Simulation summary

Q: What does optB88-vdW give for ordered W$_{0.25}$Mo$_{0.75}$S$_2$ in P-6m2 ((0001)-plane biaxial strain: -0.5%)?
A: The mean electron effective mass is 0.59 electron masses.

Q: What does LDA give for InCsSeTe in Pmm2 (with the lattice vectors of CsBiSeTe) (remark: doubtful: the gap is so narrow that the bands may be crossed or inverted)?
A: The theoretical smallest direct gap is 0.256 eV.

Q: What does PET-OMat-S (machine-learned potential) give for InAl2P2As in Imm2?
A: The formation energy is -0.46 eV per atom.

Task: estimate the HSE06 result for PtTiSi in Pnma (remark: doubtful: the step to a band edge, which was taken from another method's bands, may not hold here).
Answer: theoretical band gap 0.00 eV

Q: What does PBEsol give for B1 CrN (remark: not the ground state)?
A: The density of states within about 0.2 eV of the Fermi level is 1.162 states/eV per atom, the mean Fermi velocity is 2.500 10⁵ m/s, the spin polarisation near the Fermi level is 55.75 %, the shear modulus (Hill average) is 97.50 GPa, the Young's modulus (Hill average) is 251.8 GPa and the elastic constant C11 is 432.3 GPa.
In experiments on it, the Young's modulus is 400 GPa (298 K). In experiments on CrN (Fm-3m), the C11 is 540 GPa (film, X-ray diffraction strain analysis of a polycrystalline coating).

Task: estimate the PBE0@PBE result for ordered In$_{0.375}$Al$_{0.625}$N in P3m1 ([1-100], [0001] shear strain component = +1.5%).
Answer: theoretical band gap 2.12 eV

Q: What does PBE give for W$_2$Ba$_3$O$_8$ in R-3m?
A: The volume is 17.9 Å³ per atom.

Q: What does HSEsol give for CuLuSrS$_3$ in Cmcm?
A: The theoretical band gap is 2.25 eV.

Q: What does r2SCAN+D3(BJ) give for Sn$_3$S$_2$Se$_4$ in P3m1?
A: The theoretical smallest direct gap is 1.304 eV.

Task: estimate the HSE06 result for a sheet of GaSbTe3 (remark: doubtful: this k-mesh is coarse for a metal).
Answer: work function 5.11 eV

Task: estimate the PBEsol+D3(BJ) result for Cd$_3$Mg$_3$SeTe$_5$ in P3m1 ([11-20], [1-100] shear strain component = +1.5%).
Answer: hole mass (harmonic mean over directions) 0.292 m_e

Task: estimate the PBE+D4 result for ordered Zn$_{0.5}$Hg$_{0.5}$S in P-4m2.
Answer: elastic Debye temperature 220.9 K

Q: What does PBEsol give for orthorhombic NbPO$_5$ in Pnma (+2% uniaxial deformation along [100], cell otherwise fixed) (remark: doubtful)?
A: The mean electron effective mass is 0.82 electron masses.

Task: estimate the PBE result for SnAuNi$_2$ in P4/mmm.
Answer: elastic constant C13 135.1 GPa, elastic constant C33 167.5 GPa, elastic constant C44 68.05 GPa, Poisson's ratio (Hill average) 0.373, longitudinal speed of sound in a polycrystal 4.092 km/s and transverse speed of sound in a polycrystal 1.842 km/s

Task: estimate the HSE06@PBE result for ordered W$_{0.5}$Mo$_{0.5}$O$_3$ in P4cc.
Answer: theoretical band gap 2.46 eV

Task: estimate the SevenNet-0 (machine-learned potential) result for ZrBaO$_2$ in R3m (remark: without LO-TO splitting).
Answer: highest zone-center phonon frequency 561 cm⁻¹

Q: What does PBE give for WN in P6$_3$/mmc ((0001)-plane biaxial strain: -1.5%)?
A: The density of states within about 0.2 eV of the Fermi level is 0.318 states/eV per atom, the energy relative to the unstrained cell is 12.45 meV/atom and the mean in-plane stress, positive in tension is -12.50 GPa.

Q: What does BLYP give for AlN in P6$_3$/mmc?
A: The shear modulus (Hill average) is 152.8 GPa, the Young's modulus (Hill average) is 371.7 GPa and the energy relative to the wurtzite structure is 466.7 meV/atom.
When AlN (P63mc) is measured, the shear modulus is 137 GPa (ceramic, 298 K) and the Young's modulus is 345 GPa (298 K).

Task: estimate the PBEsol result for rock-salt SnS in Fm-3m (remark: doubtful).
Answer: elastic constant C11 155.3 GPa, elastic constant C12 14.41 GPa, Poisson's ratio (Hill average) 0.271 and longitudinal speed of sound in a polycrystal 4.467 km/s
Experimentally, SnS (Pnma) has a Poisson's ratio of 0.251 (polycrystal, 97% dense, ultrasonic longitudinal and transverse speeds) and a longitudinal speed of sound of 3715 m/s, or 3.715 km/s (ultrasonic pulse echo).

Q: What does PBE give for PbRb$_2$O$_3$ in Cmc2$_1$ (under biaxial strain of -3% in the (001) plane, other dimensions fixed)?
A: The mean distance to the nearest neighbour is 2.332 Å, the shortest distance from O to its first shell of neighbours is 2.039 Å and the longest distance from O to its first shell of neighbours is 2.219 Å.

Q: What does PBEsol give for Na3NbS4 in P-43m?
A: The mean electronic relative permittivity is 2.373, the long-wavelength refractive index (mean over directions) is 1.540 and the birefringence (extraordinary less ordinary index) is 0.000.

Q: What does r²SCAN give for MnLa$_4$NaO$_8$ in Cmmm?
A: The net magnetic moment is 0.00 μB per atom.

Q: What does PBE give for TiTa5Al6 in P2/m (at 12 GPa)?
A: The volume is 15.6 Å³ per atom.

Q: What does PBE give for ZrSc$_2$BaO$_6$ in R32?
A: The formation energy is -3.17 eV per atom.